First-principles data

Task: estimate the DFT (PBEsol) result for roquesite (InCuS<sub>2</sub>) (uniaxial strain ε = +3% along [100]).
Answer: volume per atom 20.9 Å^3/atom
As measured, unstrained InCuS2 (I-42d) has a volume of 21.20 Å³/atom (diffraction).